First-principles data

L12 AlCu3 in Pm-3m by SevenNet-0 (machine-learned potential) → V/N 12 A^3/atom
AlN2Sc in No. 141, -3% (110) biaxial strain by HSE06 → V/N 10 A^3/atom
Ag2S3SeSiZn in No. 1 by HSE06 → V/N 22 A^3/atom
O6PbSrTe in No. 149 by PET-OMat-S (machine-learned potential) → V/N 16 A^3/atom
Sr2AlO4 in I4/mmm by HSE06 → V/N 13 A^3/atom
antiperovskite HgMn3N by GGA-PBEsol (remark: not the ground state) → V/N 12 A^3/atom
Ge2Ta in No. 70 by LDA → V/N 16 A^3/atom; vs experimental value: Ge2Ta (P6222): volume 15.79 Å³/atom (diffraction)
Hf2N4TaZr in No. 25 by r²SCAN+SOC → V/N 11 A^3/atom
CdF6SrZn in No. 149 by WC → V/N 15 A^3/atom
La3P2Se in Immm by GGA-PBEsol → V/N 27 A^3/atom
CrB-type BTa by HSEsol → V/N 11 A^3/atom; vs experimental value: volume 11.21 Å³/atom (diffraction)
Cd2MgS3 in No. 164 by PET-OMat-S (machine-learned potential) → V/N 20 A^3/atom